Computed values

[PET-MAD-S 1.6 (machine-learned potential)] cassiterite (SnO₂): shear modulus (Hill average) = 98.51 GPa, Young's modulus (Hill average) = 254.1 GPa, elastic constant C11 = 251.6 GPa, elastic constant C12 = 166.7 GPa, elastic constant C13 = 146.6 GPa, elastic constant C33 = 424.6 GPa; vs experiment: shear modulus 101.8 GPa (rutile), Young's modulus 263 GPa (298 K), C11 262 GPa (single crystal, ultrasonic pulse superposition), C12 177 GPa (single crystal, ultrasonic pulse superposition), C13 155.5 GPa (cassiterite (rutile structure), 298 K), C33 449.6 GPa (single crystal)
[PBEsol] RuAsN (space group Pmn2₁): shear modulus (Hill average) = 137.9 GPa, Young's modulus (Hill average) = 347.0 GPa, Poisson's ratio (Hill average) = 0.259, longitudinal speed of sound in a polycrystal = 7.038 km/s, transverse speed of sound in a polycrystal = 4.016 km/s, elastic Debye temperature = 575.6 K
[MACE-MPA-0 (machine-learned potential)] SnCdO₃ (space group C2/m): shear modulus (Hill average) = 25.54 GPa, Young's modulus (Hill average) = 70.31 GPa, Poisson's ratio (Hill average) = 0.377, longitudinal speed of sound in a polycrystal = 4.489 km/s, transverse speed of sound in a polycrystal = 1.998 km/s, elastic Debye temperature = 275.3 K; vs experiment: SnCdO3 (perovskite structure, Pnma): longitudinal speed of sound 6.33 km/s (polycrystal), transverse speed of sound 3.38 km/s (polycrystal)
[PET-OMAD-S (machine-learned potential)] WTaC (space group P3m1), in the unit cell of HfWC: shear modulus (Hill average) = 92.16 GPa, Young's modulus (Hill average) = 240.5 GPa, elastic constant C11 = 362.4 GPa, elastic constant C12 = 117.0 GPa, elastic constant C13 = 137.4 GPa, elastic constant C33 = 341.8 GPa
[PET-OMAD-S (machine-learned potential)] RuTiCN (space group R3m): shear modulus (Hill average) = 78.31 GPa, Young's modulus (Hill average) = 213.4 GPa, elastic constant C11 = 500.5 GPa, elastic constant C12 = 205.3 GPa, elastic constant C13 = 151.3 GPa, elastic constant C33 = 358.3 GPa
[MACE-MPA-0+D3(BJ) (machine-learned potential)] Al4Sb3As (space group P-43m): shear modulus (Hill average) = 27.26 GPa, Young's modulus (Hill average) = 71.61 GPa, elastic constant C11 = 87.68 GPa, elastic constant C12 = 52.20 GPa, elastic constant C44 = 36.36 GPa, Poisson's ratio (Hill average) = 0.314
[MACE-MPA-0 (machine-learned potential)] FePd (space group R-3m): shear modulus (Hill average) = 64.11 GPa, Young's modulus (Hill average) = 170.1 GPa, elastic constant C11 = 271.0 GPa, elastic constant C12 = 120.7 GPa, elastic constant C13 = 91.54 GPa, elastic constant C33 = 323.3 GPa
[MACE-MPA-0 (machine-learned potential)] RuCoNiSi6 (space group P3m1): shear modulus (Hill average) = 33.63 GPa, Young's modulus (Hill average) = 94.56 GPa, elastic constant C11 = 210.2 GPa, elastic constant C12 = 138.3 GPa, elastic constant C13 = 142.1 GPa, elastic constant C33 = 251.2 GPa
[GFN1-xTB (tight binding)] BN (space group P-6m2): shear modulus (Hill average) = 78.62 GPa, Young's modulus (Hill average) = 195.0 GPa, elastic constant C11 = 837.4 GPa, elastic constant C12 = 238.7 GPa, elastic constant C13 = 0.90 GPa; vs experiment: BN (cubic, F-43m): shear modulus 409 GPa; BN (hexagonal, P63/mmc): Young's modulus 33.8 GPa (ceramic, 298 K, hot-pressed, perpendicular to pressing direction)
[PBE] cubic ZrPbO₃ (space group Pm-3m): shear modulus (Hill average) = 78.78 GPa, Young's modulus (Hill average) = 202.5 GPa, elastic constant C11 = 295.3 GPa, elastic constant C12 = 87.76 GPa, elastic constant C44 = 65.44 GPa; vs experiment: C11 212.3 GPa (cubic perovskite, single crystal, paraelectric phase, about 151 K above the antiferroelectric transition, Brillouin light scattering), C44 71.3 GPa (cubic perovskite, single crystal, paraelectric phase, about 151 K above the antiferroelectric transition, Brillouin light scattering)
[MACE-MPA-0+D3(BJ) (machine-learned potential)] AlNO₄ (space group P3₁21): shear modulus (Hill average) = 45.22 GPa, Young's modulus (Hill average) = 115.7 GPa, elastic constant C11 = 126.5 GPa, elastic constant C12 = 57.09 GPa, elastic constant C13 = 55.36 GPa, elastic constant C33 = 218.8 GPa
[PET-OMat-S (machine-learned potential)] TiWV₂ (space group Fm-3m), in the unit cell of V₂WMo: shear modulus (Hill average) = 33.84 GPa, Young's modulus (Hill average) = 95.73 GPa, elastic constant C11 = 249.4 GPa, elastic constant C12 = 154.9 GPa, elastic constant C44 = 27.01 GPa, Poisson's ratio (Hill average) = 0.414
[SevenNet-0 (machine-learned potential)] WZrSi2 (space group Pmc21): shear modulus (Hill average) = 48.05 GPa, Young's modulus (Hill average) = 132.5 GPa, Poisson's ratio (Hill average) = 0.379, longitudinal speed of sound in a polycrystal = 5.373 km/s, transverse speed of sound in a polycrystal = 2.370 km/s, elastic Debye temperature = 315.6 K
[EAM (force field)] NiFe₇ (space group C2/m): shear modulus (Hill average) = 77.03 GPa, Young's modulus (Hill average) = 203.5 GPa, Poisson's ratio (Hill average) = 0.321, longitudinal speed of sound in a polycrystal = 5.996 km/s, transverse speed of sound in a polycrystal = 3.080 km/s, elastic Debye temperature = 455.1 K
[EAM (force field)] Pd (space group Fm-3m): shear modulus (Hill average) = 49.33 GPa, Young's modulus (Hill average) = 136.5 GPa, elastic constant C11 = 232.6 GPa, elastic constant C12 = 175.6 GPa, elastic constant C44 = 71.23 GPa; vs experiment: shear modulus 44.1 GPa (polycrystal, 293 K), Young's modulus 113 GPa (291 K), C11 226 GPa (fcc, single crystal, 298 K), C12 173 GPa (single crystal, 298 K), C44 71.7 GPa (single crystal, 300 K, adiabatic)
[GFN1-xTB (tight binding)] ordered Ga₀.₇₅Al₀.₂₅N (space group P3m1): shear modulus (Hill average) = 51.66 GPa, Young's modulus (Hill average) = 131.7 GPa, elastic constant C11 = 173.9 GPa, elastic constant C12 = 65.28 GPa, elastic constant C13 = 50.74 GPa, elastic constant C33 = 196.6 GPa
[PBE] zinc-blende GaSb (space group F-43m), in the unit cell of GaBi: shear modulus (Hill average) = 24.46 GPa, Young's modulus (Hill average) = 56.28 GPa, elastic constant C11 = 51.94 GPa, elastic constant C44 = 29.14 GPa, Poisson's ratio (Hill average) = 0.150, longitudinal speed of sound in a polycrystal = 3.576 km/s; vs experiment: unstrained GaSb (F-43m): shear modulus 34.2 GPa (isotropic average of measured elastic constants), C44 43.16 GPa (298 K, ultrasonic wave velocities), longitudinal speed of sound 4.3 km/s; unstrained GaSb (cubic, F-43m): C11 88.34 GPa; unstrained GaSb (sphalerite, F-43m): Young's modulus 76 GPa, Poisson's ratio 0.3
[SevenNet-l3i5 (machine-learned potential)] RuNbBa₂O₆ (space group Fm-3m): shear modulus (Hill average) = 71.47 GPa, Young's modulus (Hill average) = 187.4 GPa, elastic constant C11 = 276.7 GPa, elastic constant C12 = 110.0 GPa, elastic constant C44 = 64.50 GPa, Poisson's ratio (Hill average) = 0.311
[PBE] ZrSiC2 (space group P3m1): shear modulus (Hill average) = 35.22 GPa, Young's modulus (Hill average) = 98.42 GPa, elastic constant C11 = 271.3 GPa, elastic constant C12 = 92.49 GPa, elastic constant C13 = 93.13 GPa
[PET-MAD-S 1.6 (machine-learned potential)] SnPdTi (space group F-43m), in the unit cell of HfPdSn: shear modulus (Hill average) = 44.77 GPa, Young's modulus (Hill average) = 115.0 GPa, elastic constant C11 = 136.3 GPa, elastic constant C12 = 65.56 GPa, elastic constant C44 = 52.39 GPa, Poisson's ratio (Hill average) = 0.285
[MACE-MPA-0 (machine-learned potential)] SnGeS2 (space group R-3m): shear modulus (Hill average) = 25.83 GPa, Young's modulus (Hill average) = 68.45 GPa, elastic constant C11 = 95.47 GPa, elastic constant C12 = 39.56 GPa, elastic constant C13 = 56.58 GPa, elastic constant C33 = 91.36 GPa
[WC] B1 InN, in the unit cell of HfN: shear modulus (Hill average) = 146.8 GPa, Young's modulus (Hill average) = 374.8 GPa, elastic constant C11 = 486.8 GPa, elastic constant C12 = 175.5 GPa, elastic constant C44 = 141.2 GPa
[PET-OMat-S (machine-learned potential)] Y3Pt4 (space group R-3): shear modulus (Hill average) = 28.38 GPa, Young's modulus (Hill average) = 78.47 GPa, elastic constant C11 = 140.4 GPa, elastic constant C12 = 93.53 GPa, elastic constant C13 = 88.28 GPa, elastic constant C33 = 186.8 GPa
[PBEsol] AlGa₂P₂Sb (space group P3m1): shear modulus (Hill average) = 38.46 GPa, Young's modulus (Hill average) = 97.54 GPa, elastic constant C11 = 125.4 GPa, elastic constant C12 = 46.74 GPa, elastic constant C13 = 35.41 GPa, elastic constant C33 = 144.7 GPa
[MACE-MPA-0+D3(BJ) (machine-learned potential)] cinnabar-type CdTe: shear modulus (Hill average) = 17.65 GPa, Young's modulus (Hill average) = 47.20 GPa, elastic constant C11 = 64.45 GPa, elastic constant C12 = 30.60 GPa, elastic constant C13 = 41.88 GPa, elastic constant C33 = 89.81 GPa; vs experiment: CdTe (F-43m): shear modulus 14 GPa (polycrystal, 298 K); CdTe (zincblende, F-43m): Young's modulus 37 GPa
[PBE] GaAlYLaO₆ (space group R3): shear modulus (Hill average) = 84.74 GPa, Young's modulus (Hill average) = 215.3 GPa, elastic constant C11 = 309.9 GPa, elastic constant C12 = 129.6 GPa, elastic constant C13 = 74.43 GPa
[MACE-MPA-0 (machine-learned potential)] Ni₃Co₂Fe₅ (space group P4/mmm): shear modulus (Hill average) = 57.92 GPa, Young's modulus (Hill average) = 154.7 GPa, elastic constant C11 = 269.8 GPa, elastic constant C12 = 56.77 GPa, elastic constant C13 = 134.7 GPa, elastic constant C33 = 219.6 GPa
[MACE-MPA-0 (machine-learned potential)] InB₄Sb₅ (space group R3m): shear modulus (Hill average) = 27.49 GPa, Young's modulus (Hill average) = 74.33 GPa, elastic constant C11 = 148.7 GPa, elastic constant C12 = 68.28 GPa, elastic constant C13 = 59.97 GPa, elastic constant C33 = 99.46 GPa
[PET-OMAD-S+D3(BJ) (machine-learned potential)] Bi₂SSeTe (space group R3m): shear modulus (Hill average) = 23.68 GPa, Young's modulus (Hill average) = 60.88 GPa, elastic constant C11 = 84.05 GPa, elastic constant C12 = 30.01 GPa, elastic constant C13 = 35.75 GPa, elastic constant C33 = 58.78 GPa
[EAM (force field)] AgNi₃ (space group Cmmm): shear modulus (Hill average) = 36.89 GPa, Young's modulus (Hill average) = 100.6 GPa, Poisson's ratio (Hill average) = 0.364, longitudinal speed of sound in a polycrystal = 4.338 km/s, transverse speed of sound in a polycrystal = 2.006 km/s, elastic Debye temperature = 287.1 K
[SevenNet-l3i5 (machine-learned potential)] Zn₃CuO₄ (space group Cm): shear modulus (Hill average) = 24.69 GPa, Young's modulus (Hill average) = 69.34 GPa, Poisson's ratio (Hill average) = 0.404, longitudinal speed of sound in a polycrystal = 5.305 km/s, transverse speed of sound in a polycrystal = 2.126 km/s, elastic Debye temperature = 310.6 K
[MACE-MPA-0 (machine-learned potential)] CoCu2Al (space group R3m): shear modulus (Hill average) = 52.16 GPa, Young's modulus (Hill average) = 138.3 GPa, elastic constant C11 = 208.7 GPa, elastic constant C12 = 89.68 GPa, elastic constant C13 = 84.82 GPa, elastic constant C33 = 260.3 GPa